Mo5Ti [P-3m1, no. 164] by TM => volume 16 Å³/atom
SnPbSi6C4Ge4 [Amm2] by OFR2 => theoretical band gap 0.0 eV
HgSb2SeSCl2 [Cm], +2% biaxial strain in the (100) plane by HSE06 => longest distance from Hg to its first shell of neighbours 4.001 Å
Cu2SrGeSb2 [P-3m1, no. 164] by r2SCAN+SOC => formation energy -0.2 eV/atom
ZnPt2Fe [P4/mmm, no. 123], +2.4% biaxial strain in the (001) plane, other dimensions held by PBEsol+SOC => magnetic moment 0.9 μB/atom
BeCN2 [I-42d, no. 122], +1.5% biaxial strain in the (001) plane by HSE06 => theoretical smallest direct gap 5.994 eV, hole mass (harmonic mean over directions) 1.791 m_e, energy relative to the unstrained cell 1.316 meV/atom, mean in-plane stress, positive in tension 1.730 GPa
In4TlI5 [R-3m, no. 166] by PBEsol (remark: doubtful) => hole mass (harmonic mean over directions) 0.219 m_e
YCa3 [Cmmm, no. 65] by r2SCAN => density 2.182 g/cm³, mean distance to the nearest neighbour 3.661 Å, lattice constant a 4.205 Å, lattice constant b 6.066 Å, lattice constant c 12.48 Å, shortest distance from Y to another atom 3.651 Å
LuYO3 [Pnma, no. 62], +3% biaxial strain in the (100) plane, other dimensions held by HSE06 => theoretical smallest direct gap 5.640 eV
GaSr4Si3 [Pmm2, no. 25], +1% uniaxial strain along [001] by r2SCAN => density of states within about 0.2 eV of the Fermi level 0.274 states/eV per atom, energy relative to the unstrained cell 0.517 meV/atom, uniaxial stress, positive in tension 0.612 GPa
Nb5Ag [Cmmm], +0.8% uniaxial strain along [001] by PBEsol => volume 17 Å³/atom
C5H7N11O6 [P-1, no. 2], at 1 GPa by HSE06+D3(BJ) (remark: doubtful: the cell isn't fully relaxed) => volume 9 Å³/atom [experiment: C5H7N11O6 (P-1) at ambient pressure: volume 9.97 Å³/atom (150 K, diffraction)]
SnCo7 [Fm-3m, no. 225] by MACE-MPA-0 (machine-learned potential) => volume 12 Å³/atom
AlNaSe2 [I-42d, no. 122] by SCAN+rVV10 (remark: doubtful: it includes the strain energy of another functional's geometry) => formation energy -1.2 eV/atom
Ga2Pu [P6/mmm, no. 191] by PBEsol => magnetic moment 1.9 μB/atom
V3Cr [P4/nmm, no. 129] by r2SCAN (remark: without LO-TO splitting) => highest zone-center phonon 321 cm-1
LiMg3Ba4 [P4/mmm, no. 123] by HSE06 => lowest optical phonon at the zone centre (negative if imaginary) 32.66 cm⁻¹
Sn3V2Se10 [P-3m1, no. 164] by rVV10 => density of states within about 0.4 eV of the Fermi level 0.497 states/eV per atom, spin polarisation near the Fermi level 66.55 %, largest spin moment on one atom 1.456 μB
Ta5S8 [C2/m, no. 12], at 6 GPa by r2SCAN+D3(BJ) => density of states within about 0.4 eV of the Fermi level 0.297 states/eV per atom
SnAuPd2 [Pmmm, no. 47] by TPSS => density of states within about 0.4 eV of the Fermi level 0.502 states/eV per atom
NbSe3 [P-1], on the lattice of NbS3 by HSE06+D3(BJ) => theoretical band gap 0.0 eV [experiment: unstrained NbSe3 (P21/m): band gap 0 eV (a metal, no gap)]
Al3Ru4Nb [Cmmm, no. 65], -0.8% biaxial strain in the (100) plane by r2SCAN => volume 14 Å³/atom
PNbO4 [C2/c] by r2SCAN => formation energy -2.2 eV/atom
BaSrCa4P2Bi2 [I4mm, no. 107] by PBEsol => theoretical band gap 1.0 eV
Pt7Fe2Mn5 [P4/mmm, no. 123] by r2SCAN (remark: not the ground state) => density of states within about 0.4 eV of the Fermi level 0.495 states/eV per atom, spin polarisation near the Fermi level -47.58 %, largest spin moment on one atom 4.189 μB
Cd4Mg3Se7 [R3m, no. 160], on the lattice of Mg3Zn4Se7 by HSE06 => electron effective mass 0.18 m_e
Ga2La [P6/mmm, no. 191], -1% uniaxial strain along [1-100] by SG4 => lowest optical phonon at the zone centre (negative if imaginary) 66.67 cm⁻¹
SnC (tin monocarbide) [P63/mmc, no. 194] by rev-vdW-DF2 => volume 21 Å³/atom
C8H20AsLiO4 [C2/c], at 6 GPa by GW (G0W0 from r2SCAN) => theoretical band gap 1.8 eV
Cu3Ta [Fm-3m, no. 225] by AM05 => formation energy 0.1 eV/atom
Cr2InAlO8 [P-3m1, no. 164] by PBEsol => bulk modulus 48 GPa
Ni6Pd2Fe [C2/m, no. 12] by PBEsol => density of states within about 0.2 eV of the Fermi level 1.132 states/eV per atom, spin polarisation near the Fermi level -71.86 %, largest spin moment on one atom 2.943 μB